{"formula": "ScAlSi2O7", "sg": "C2", "xc": "GGA-PBE", "mean atomic volume [Å³ per atom]": 10.7}
{"formula": "rhombohedral GaInO4Zn", "sg": "#160", "case": "ε_[0001] = +3%, uniaxial", "xc": "GGA-PBEsol", "mean atomic volume [Å³ per atom]": 11.8}
{"formula": "orthorhombic B4CdSi", "sg": "#47", "xc": "r²SCAN", "mean atomic volume [Å³ per atom]": 10.2}
{"formula": "10H-SZn", "case": "ε_[0001] = +2.4%, uniaxial", "xc": "SevenNet-0 (machine-learned potential)", "mean atomic volume [Å³ per atom]": 20.5, "measured": "unstrained SZn (10-layer polytype, P63mc): volume 19.76 Å³/atom (diffraction)"}